DFT results

r2SCAN predicts that monoclinic Co2SiGe (Pm) (m/n superlattice, m = 4, n = 4) has a V/N of 12.2 Å^3/atom.
PBEsol+DMFT predicts that MgNd2CoCd (P4/mmm) has a maximum dynamically screened moment of a d shell in the paramagnetic state of 0.074 μB, a largest instantaneous d-shell moment m_inst of 1.324 μB and a mass enhancement factor of 1.051.
HSE06 gives tetragonal Pt3SrC (P4mm) a D(E) averaged from about 0.4 eV below to about 0.4 eV above EF of 0.124 states/eV per atom.
HSE06 predicts that monoclinic Zn4EuBaSi3Ge (Cm) (m/n superlattice, m = 2, n = 2) has a heat of formation of -0.36 eV atom⁻¹.
AM05 predicts that NaCl-type magnesium selenide has a V/N of 20.7 Å^3/atom.
PBEsol predicts that monoclinic Ni2IrCoV2Si6 (Pc) (m/n superlattice, m = 2, n = 2) has a computed VBM–CBM gap of 0.22 eV.
LDA predicts that monoclinic TaMoO4 (P2/m) has a total magnetic moment per atom of 0.48 Bohr magnetons per atom.
r2SCAN gives tetragonal NiPtPdTa (P4/nmm) (m/n superlattice, m = 1, n = 1) a D(E) averaged from about 0.4 eV below to about 0.4 eV above EF of 0.448 states/eV per atom.
HSE06 predicts that tetragonal SnGeO4 (I-4m2) has a heat of formation of -1.57 eV atom⁻¹.
rVV10 predicts that a sheet of Mn2Ga2Se5 (two layers, parallel, Se over a deeper Se) (remark: doubtful) has a DOS spin polarization near EF of -0.86 %.
HSE06 predicts that monoclinic PdCoSi2 (P2_1/m) (m/n superlattice, m = 1, n = 1) has a V/N of 12.9 Å^3/atom.
AM05 gives tetragonal PtNiPd2Si2 (P-4m2) (m/n superlattice, m = 1, n = 1) a D(E) averaged from about 0.4 eV below to about 0.4 eV above EF of 0.204 states/eV per atom.
r2SCAN predicts that AlB2-type lutetium diboride (P6/mmm) has a D(E) averaged from about 0.4 eV below to about 0.4 eV above EF of 0.257 states/eV per atom, an arithmetic mean of the Voigt and Reuss shear moduli of 183.9 GPa, a Young's modulus (Voigt–Reuss–Hill average) of 413.0 GPa, a c11 of 444.9 GPa, a c12 of 45.75 GPa and a c13 of 74.14 GPa.
rev-vdW-DF2 gives a nanosheet of neptunyl(VI) fluoride a total magnetic moment per atom of 0.20 Bohr magnetons per atom.
MACE-MPA-0 (machine-learned potential) gives cubic Al3RuLa (Pm-3m) a bulk modulus B0 of 93 GPa.
RPA@PBEsol predicts that hexagonal NiPtCo (P-6m2) (remark: doubtful: it includes the strain energy of another functional's geometry) has a heat of formation of -0.07 eV atom⁻¹.
PET-OMat-S (machine-learned potential) predicts that orthorhombic Ni2Co2ZrMg (Imm2) (m/n superlattice, m = 1, n = 1) has a bulk modulus B0 of 141 GPa.
r2SCAN gives tetragonal RhMn3Ti2Zr2 (P4/mmm) (m/n superlattice, m = 4, n = 4) (remark: doubtful) a D(E) averaged from about 0.4 eV below to about 0.4 eV above EF of 0.849 states/eV per atom, a DOS spin polarization near EF of -31.79 % and a maximum spin magnetic moment on a single atom of 3.541 μB.
PET-OMat-S (machine-learned potential) gives cubic PdPtZr6 (Pm-3) an arithmetic mean of the Voigt and Reuss shear moduli of 24.29 GPa, a Young's modulus (Voigt–Reuss–Hill average) of 68.11 GPa, a c11 of 204.0 GPa, a c12 of 72.08 GPa, a c44 of 10.53 GPa and a Hill-averaged Poisson ratio of 0.402.
LDA gives tetragonal dizirconium silicide (P4/nmm) a V/N of 18.6 Å^3/atom. Measurements on Zr2Si (I4/mcm) find a volume of 19.29 Å³/atom (diffraction).
LDA gives B2 VRu (Pm-3m) a heat of formation of -0.19 eV atom⁻¹.
WC gives tetragonal InPtCoMg (P4/mmm) (m/n superlattice, m = 2, n = 2) (remark: doubtful: it includes the strain energy of another functional's geometry) a heat of formation of -0.25 eV atom⁻¹.
PBEsol predicts that tetragonal Cu3NiPt4 (P4/mmm) has a bulk modulus B0 of 233 GPa.
PET-MAD-S 1.6 (machine-learned potential) predicts that MoWO6 (P3) (1 + 1 superlattice) has an elastic-constant Debye temperature TD of 432.9 K.
AM05 predicts that cubic Cd3Y (Fm-3m) has a computed VBM–CBM gap of 0.00 eV.
r2SCAN gives orthorhombic Cu2CaO3 (Pmmn) a heat of formation of -1.54 eV atom⁻¹.
r2SCAN gives tetragonal Ni3Co3Ir4 (P4/mmm) (m/n superlattice, m = 1, n = 1) (remark: doubtful: it includes the strain energy of another functional's geometry) a heat of formation of 0.09 eV atom⁻¹.
HSE06 gives orthorhombic CrInFBrCl (Pmm2) (m/n superlattice, m = 2, n = 2) a total magnetic moment per atom of 0.80 Bohr magnetons per atom.
r2SCAN predicts that Hf2ZrN (Cmmm) has a heat of formation of -1.05 eV atom⁻¹.
AM05 predicts that tetragonal AuRbC2 (P4/mmm) has a computed VBM–CBM gap of 2.09 eV.
r2SCAN gives Cs3RbSn4Bi2Sb2 (Pm) (2 + 2 superlattice) an average nearest-neighbor distance around Bi (CN = 3) of 3.002 Å and an average nearest-neighbor distance around Sb (CN = 3) of 2.962 Å.
WC gives A15 PtTi3 (remark: doubtful: it includes the strain energy of another functional's geometry) a heat of formation of -0.66 eV atom⁻¹.